| Compound | Symmetry | Method | Result | experiment |
|---|---|---|---|---|
| RbVO3 | Pbcm | r2SCAN | main component V_zz of the EFG tensor at Rb -3.38 ×10²¹ V/m²; (V_xx − V_yy)/V_zz at the Rb site 0.80; unsigned quadrupole coupling constant (QCC) of Rb 10.9 MHz; highest Rb NQR frequency 6.02 MHz; main component V_zz of the EFG tensor at V -3.99 ×10²¹ V/m²; (V_xx − V_yy)/V_zz at the V site 0.95 | field gradient asymmetry = 0.748 (for Rb, by nuclear magnetic resonance, on a single crystal), quadrupole coupling = 9.69 MHz (for Rb, for ⁸⁷Rb, by nuclear magnetic resonance, on a single crystal) |
| Bi2FeGaO6 | Cm | r2SCAN+U | main component V_zz of the EFG tensor at Bi -36.8 ×10²¹ V/m²; (V_xx − V_yy)/V_zz at the Bi site 0.38; unsigned quadrupole coupling constant (QCC) of Bi 376 MHz; highest Bi NQR frequency 61.9 MHz; main component V_zz of the EFG tensor at Fe -3.09 ×10²¹ V/m²; (V_xx − V_yy)/V_zz at the Fe site 0.01 | - |
| MgRh2In2 | Imma | r2SCAN | main component V_zz of the EFG tensor at Mg -1.41 ×10²¹ V/m²; (V_xx − V_yy)/V_zz at the Mg site 0.90; unsigned quadrupole coupling constant (QCC) of Mg 6.80 MHz; highest Mg NQR frequency 1.83 MHz; main component V_zz of the EFG tensor at Rh -5.79 ×10²¹ V/m²; (V_xx − V_yy)/V_zz at the Rh site 0.07 | - |
| YMn9Fe3 | C2/m | r2SCAN | main component V_zz of the EFG tensor at Y 3.10 ×10²¹ V/m²; (V_xx − V_yy)/V_zz at the Y site 0.02 | - |
| Ra2AgF8 | Immm | r2SCAN | main component V_zz of the EFG tensor at Ag -26.9 ×10²¹ V/m²; (V_xx − V_yy)/V_zz at the Ag site 0.20; main component V_zz of the EFG tensor at Ra 25.1 ×10²¹ V/m²; (V_xx − V_yy)/V_zz at the Ra site 0.09 | - |
| Hf2Co2Ni5 | C2/m | r2SCAN | main component V_zz of the EFG tensor at Hf 8.50 ×10²¹ V/m²; (V_xx − V_yy)/V_zz at the Hf site 0.23; unsigned quadrupole coupling constant (QCC) of Hf 693 MHz; highest Hf NQR frequency 148 MHz; main component V_zz of the EFG tensor at Co -1.77 ×10²¹ V/m²; (V_xx − V_yy)/V_zz at the Co site 0.85 | - |
| RuCuGa2 | P4/mmm | r2SCAN | main component V_zz of the EFG tensor at Ru -0.89 ×10²¹ V/m²; (V_xx − V_yy)/V_zz at the Ru site 0.00; unsigned quadrupole coupling constant (QCC) of Ru 9.86 MHz; highest Ru NQR frequency 2.96 MHz; main component V_zz of the EFG tensor at Cu -3.78 ×10²¹ V/m²; (V_xx − V_yy)/V_zz at the Cu site 0.00 | - |
| Zn2TeSe | P-4m2 | r2SCAN+rVV10 | main component V_zz of the EFG tensor at Zn 0.22 ×10²¹ V/m²; (V_xx − V_yy)/V_zz at the Zn site 0.46; unsigned quadrupole coupling constant (QCC) of Zn 0.637 MHz; highest Zn NQR frequency 0.184 MHz; main component V_zz of the EFG tensor at Te 6.32 ×10²¹ V/m²; (V_xx − V_yy)/V_zz at the Te site 0.00 | - |